First-principles data

r2SCAN meta-GGA gives Sr2InGa2 [C2/m, no. 12] a bulk modulus of 39 GPa.

r2SCAN+rVV10 predicts that BaCa2MgTe4 [Cmcm, no. 63] has a bulk modulus of 36 GPa.

r2SCAN+rVV10 gives Eu2(C4O4)2(C2O4)·4H2O [P21/c, no. 14] a bulk modulus of 26 GPa.

r2SCAN meta-GGA predicts that Y6ZnSe2S3 [C2/m, no. 12] has a bulk modulus of 80 GPa.

r2SCAN meta-GGA gives FePd3Au2 [Cmmm, no. 65] a bulk modulus of 168 GPa.

r2SCAN+rVV10 predicts that KNdSiS4 [P21] has a bulk modulus of 28 GPa.

r2SCAN meta-GGA gives Ta4GaC2 [Cmcm, no. 63] a bulk modulus of 250 GPa.

r2SCAN meta-GGA gives Mg2FePt5 [Pbam, no. 55] a bulk modulus of 187 GPa.

r2SCAN meta-GGA gives Hf2Rh3Pd3 [Pmmm] a bulk modulus of 213 GPa.

r2SCAN meta-GGA gives Co13Ni2 [P-1, no. 2] a bulk modulus of 205 GPa.

As measured, YCrO4 (zircon, I41/amd) has a bulk modulus of 136 GPa (powder, 300 K, high-pressure XRD). r2SCAN+U gives YCrO4 [I4122, no. 98] a bulk modulus of 138 GPa.

r2SCAN meta-GGA gives La2HfN2Te2 [I4/mmm] a bulk modulus of 60 GPa.

r2SCAN meta-GGA gives Ti5FeSb2 [I4/mcm, no. 140] a bulk modulus of 123 GPa.

r2SCAN meta-GGA predicts that Cu5Au4Al [P-1, no. 2] has a bulk modulus of 154 GPa.

r2SCAN meta-GGA predicts that Fe10AlB3 [Fm-3m, no. 225] has a bulk modulus of 187 GPa.

r2SCAN meta-GGA predicts that AgZnMn4Se8 [F-43m, no. 216] has a bulk modulus of 67 GPa.

r2SCAN+rVV10 gives TiNb2Te6 [C2/m, no. 12] a bulk modulus of 29 GPa.

r2SCAN meta-GGA predicts that In7Cr9S24 [Cm, no. 8] has a bulk modulus of 68 GPa.

r2SCAN meta-GGA predicts that La3PdPt2Sn3 [P-62m, no. 189] has a bulk modulus of 96 GPa.

r2SCAN meta-GGA predicts that Y3Rh2AgIn3 [P-62m, no. 189] has a bulk modulus of 95 GPa.

r2SCAN+rVV10 predicts that Ba2CaSnTe4 [P2/m] has a bulk modulus of 37 GPa.

r2SCAN meta-GGA gives BaLaMnN4 [P21/m] a bulk modulus of 69 GPa.

r2SCAN meta-GGA predicts that Ni3PtSi4 [P21/m, no. 11] has a bulk modulus of 184 GPa.

r2SCAN meta-GGA gives La2Mg4RuIr [Amm2, no. 38] a bulk modulus of 56 GPa.

r2SCAN meta-GGA predicts that Mg12PdIn3 [P4/mmm, no. 123] has a bulk modulus of 48 GPa.

r2SCAN meta-GGA gives ScTiRh2 [P4/mmm, no. 123] a bulk modulus of 167 GPa.

r2SCAN meta-GGA predicts that BaSc2O4 [Fd-3m, no. 227] has a bulk modulus of 130 GPa.

r2SCAN meta-GGA gives Cu3ZrSe4 [P-43m] a bulk modulus of 33 GPa.

r2SCAN meta-GGA gives MgAgAu4 [C2/m, no. 12] a bulk modulus of 125 GPa.

r2SCAN meta-GGA gives Zr6CuBi2 [P-62m, no. 189] a bulk modulus of 110 GPa.

r2SCAN meta-GGA predicts that NdZn2 [Imma, no. 74] has a bulk modulus of 58 GPa.

r2SCAN meta-GGA gives ScMgRhSn [F-43m, no. 216] a bulk modulus of 113 GPa.